Computed values

compound & space group & system & theory & remark & result & experiment \\
\hline
NiCu & P4/nmm & - & DFT-PBEsol & - & magnetization M 0.16 μ_B/atom & - \\
Ta2Nb2AsP3 & Pmm2 & +2.4% uniaxial strain along [100] & DFT (r2SCAN) & - & mean atomic volume 16.4 Å³ per atom & - \\
CuPt-ordered In$_{0.5}$Ga$_{0.5}$As & R3m & +3% biaxial strain parallel to (0001) & DFT-PBEsol & - & frequency of the lowest Γ-point optical mode (negative values denote imaginary frequencies) 48.71 cm-1 & - \\
ZrTiN2 & R-3m & +1% biaxial strain in the (0001) plane & DFT (LDA) & - & strain along the (0001) plane normal -0.838 % & - \\
Zr$_{2}$VSnSe$_{8}$ & P$\bar{3}$m1 & - & DFT (r2SCAN) & - & calculated E$_{g}$ 0.00 eV & - \\
In3Sn & Cmmm & -1.5% biaxial strain in the (010) plane & DFT (r2SCAN) & doubtful & strain energy 3.287 meV per atom & - \\
ordered Mg$_{0.5}$Cd$_{0.5}$S & R$\bar{3}$m & [11$\bar{2}$0] axis strained uniaxially by -1.6% & HSE06@PBE & - & calculated E$_{g}$ 2.26 eV & - \\
ordered Sc$_{0.6}$In$_{0.4}$N & C2/m & - & DFT-PBE & - & calculated E$_{g}$ 1.42 eV & - \\
ordered ScGa$_{0.5}$Al$_{0.5}$O$_{3}$ & Cm & - & DFT-PBE & - & electron effective mass m* 0.46 m₀ & - \\
ordered Hf$_{0.5}$Zr$_{0.5}$CuSi$_{2}$ & P4mm & -1% biaxial strain parallel to (001) & PET-OMat-S (machine-learned potential) & - & mean atomic volume 15.2 Å³ per atom & - \\
PtNiAl$_{2}$ & P2$_{1}$ & -0.8% biaxial strain parallel to (010) & SCAN & - & strain energy 1.952 meV per atom; ⟨σ$_{∥}$⟩ (tension positive) -3.001 GPa & - \\
Co3Ag & Imm2 & - & DFT-PBEsol & - & density of states within about 0.2 eV of the Fermi energy 0.890 states/eV per atom; spin polarisation in the vicinity of the Fermi level -63.16 %; highest spin moment of any atom 1.695 μB & - \\
ScGaO$_{3}$ & Pm$\bar{3}$m & - & MACE-MPA-0+D3(BJ) (machine-learned potential) & - & frequency of the lowest Γ-point optical mode (negative values denote imaginary frequencies) -321.5 cm-1 & - \\
YSc$_{4}$In$_{3}$N$_{8}$ & Pm & - & revPBE & doubtful: it includes the strain energy of another functional's geometry & formation enthalpy -1.05 eV atom⁻¹ & - \\
GaY$_{2}$BN$_{4}$ & Cm & - & PET-OMat-S (machine-learned potential) & - & frequency of the lowest Γ-point optical mode (negative values denote imaginary frequencies) 54.83 cm-1 & - \\
ordered LiTa$_{0.5}$Nb$_{0.5}$O$_{3}$ & C2 & -0.75% biaxial strain parallel to (001) & SevenNet-0 (machine-learned potential) & - & mean atomic volume 12.3 Å³ per atom & - \\
AlB3N3Sb & Imm2 & - & rev-vdW-DF2 & - & electron effective mass m* 0.56 m₀ & - \\
gallium mononitride (GaN) & - & 2D slab & DFT-PBE & - & EA 3.13 eV & - \\
Ca$_{4}$Ni$_{9}$O$_{17}$ & C2 & - & DFT (r2SCAN) & - & highest spin moment of any atom 1.880 μB & - \\
NaAlSi & P4/nmm & - & DFT (LDA) & - & mean atomic volume 19.8 Å³ per atom & volume 21.03 Å³/atom (diffraction) \\
ordered InP$_{0.5}$As$_{0.5}$ & R3m & - & GFN1-xTB (tight binding) & - & mean atomic volume 27.3 Å³ per atom & - \\
EuCo2NiSn2 & P-62m & - & PBE+U & - & highest spin moment of any atom 6.710 μB & - \\
zinc-blende GaAs & F-43m & -3% biaxial strain in the (001) plane, other dimensions held & AM05 & - & electron effective mass m* 0.03 m₀ & unstrained GaAs (F-43m): electron mass 0.067 m_e (bulk) \\
AuCuMn2Sb2 & Cm & +1% uniaxial strain along [001], other dimensions held & DFT-PBE & - & magnetization M 0.00 μ_B/atom & - \\
ZrGeSi2O8 & C2/m & - & GW (G0W0@PBE) & - & calculated direct gap E$_{g}$,dir 5.003 eV & - \\
Sr$_{2}$OBr$_{2}$ & Cmmm & lattice parameters set to Sr$_{2}$OCl$_{2}$ values & LAK & - & electron effective mass m* 0.58 m₀ & - \\
ordered GeS$_{0.5}$Se$_{0.5}$ & Pm & - & DFT (LDA) & - & mean atomic volume 20.5 Å³ per atom & - \\
WMoSi4 & Cmmm & - & DFT-PBEsol & - & mean atomic volume 13.4 Å³ per atom & - \\
GeTi$_{2}$O$_{6}$ & C222 & - & PBE+U & - & electron effective mass m* 1.39 m₀ & - \\
LaNbSe$_{4}$ & P$\bar{4}$m2 & pressurized to 4.5 GPa & DFT-PBEsol & - & volume change -5.339 % & - \\
Pd$_{3}$Ir & C2/c & lattice parameters set to Pd$_{3}$Ni values & DFT-PBEsol & - & density of states within about 0.2 eV of the Fermi energy 1.387 states/eV per atom & - \\
ScAg$_{2}$Mg & Fm$\bar{3}$m & -3.6% biaxial strain parallel to (110) & PET-OMAD-S (machine-learned potential) & - & strain energy 24.40 meV per atom; ⟨σ$_{∥}$⟩ (tension positive) -6.492 GPa & - \\